Simulation summary

Compound  Method  Remark  Maximum zone-center phonon frequency (no LO-TO splitting) [cm⁻¹]  measured
wurtzite InAs  SevenNet-0 (machine-learned potential)  without LO-TO splitting  189  InAs (P63mc): highest zone-centre phonon 217.2 cm⁻¹ (nanostructure, 78 K, Raman scattering)